Calculated properties

| crystal | space group | case | functional | remark | result | experimental value |
|---|---|---|---|---|---|---|
| MgTe | Pa-3 | - | HSE06 | - | computed least direct gap 2.31 eV | MgTe (F-43m): band gap 3.5 eV (quoted in the Experimental column of Table 1) |
| Ni₂AlSi₃ | Pn3̄m | (111) surface | the study of adsorption in HSE06 (starting from r²SCAN's structures) | - | adsorption energy of H by HSE06 -0.25 eV | - |
| MgZnAlO2(BO3) | Pmc21 | - | r2SCAN | - | formation energy -2.69 eV/atom | - |
| Y7TiGeW7O32 | P1 | - | r²SCAN+U | the magnetic order is undecided | net magnetic moment 0.15 μB/atom | - |
| NaMoO3F | P21/m | - | DD-r²SCANH with spin-orbit coupling | - | excess of the least direct gap over the band gap by DD-r2SCANH 0.08 eV | - |
| IrCuB | Fdd2 | (110) surface, slab: large | RPBE | - | adsorption energy of H2O by RPBE -0.53 eV; adsorption energy of NH3 by RPBE -0.89 eV; adsorption energy of H2O less that of NH3 by RPBE 0.37 eV | - |
| LiNbO2 | P-6m2 | - | r2SCAN | - | shear modulus 97 GPa; Young's modulus 243 GPa | - |
| FeSn3 | Cmce | - | r2SCAN | - | largest atomic moment 2.48 μB; magnetisation 0.29 T; size of the spin polarisation at Fermi level 7 %; lead of parallel spins over the best other order 5 meV per magnetic atom | - |
| Mg₃ZnO₄ | I4/mmm | (100) surface | r²SCAN+rVV10 | - | ionization energy 4.84 eV | - |
| Ir₂ZnB₂ | I4/mmm | - | r2SCAN | - | volume 11.1 Å³/atom | volume 11.08 Å³/atom (diffraction) |
| Cu₂ZnAlSi₃AsP₈ | P4̄ | - | r2SCAN | - | computed least direct gap 0.69 eV | - |
| MnAuB | Cmcm | (170) surface | r2SCAN | - | surface energy 1.41 J/m2 | - |
| Sr₅Ir₄As₄Cl₂F₄ | I4/mmm | - | r²SCAN+rVV10 | - | net magnetic moment 0.00 μB/atom | - |
| CaSn₃ | Pm3̄m | - | PBEsol | - | formation energy -0.45 eV/atom | formation enthalpy -180 kJ/mol |
| BaCaAlTaO₆ | F4̄3m | - | G₀W₀@r²SCAN (with r²SCAN's spin-orbit coupling added) | - | computed least direct gap by G0W0 with spin-orbit coupling 5.74 eV; computed excess of the least direct gap over the band gap by G0W0 with spin-orbit coupling 0.00 eV | - |
| Mg₂ZnBeTe₄ | I4̄ | - | r2SCAN | - | formation energy -0.76 eV/atom | - |
| Ag₂MgI₄ | I4̄ | - | r²SCAN+rVV10 | - | net magnetic moment 0.00 μB/atom | - |
| NaBa₃BiO₆ | R3̄c | - | PBEsol | - | shear modulus 39 GPa; Young's modulus 102 GPa | - |
| Ho₅Mn₂O₁₂ | C2/m | - | r²SCAN+U | - | density 7.96 g/cm³; energy above competing phases 8 meV/atom; states at Fermi level 0.37 per eV per atom | - |
| Mg₂NiO₄ | Cmmm | - | r²SCAN+U | - | shear modulus 98 GPa; Young's modulus 237 GPa | - |
| Tc₃As | C2/m | - | PBEsol | - | net magnetic moment 0.00 μB/atom | - |
| spinel hafnium(IV) nitride | - | - | r²SCANh | - | volume 13.2 Å³/atom | Hf3N4 (I-43d): volume 10.75 Å³/atom (diffraction) |
| Ca₂Hf₃O₈ | C2/m | (311̄) surface | r2SCAN | - | adsorption energy of whole H2 in r2SCAN -0.17 eV | - |
| CoFeN₂ | P4̄m2 | (112) surface | r2SCAN | - | work function 5.10 eV | - |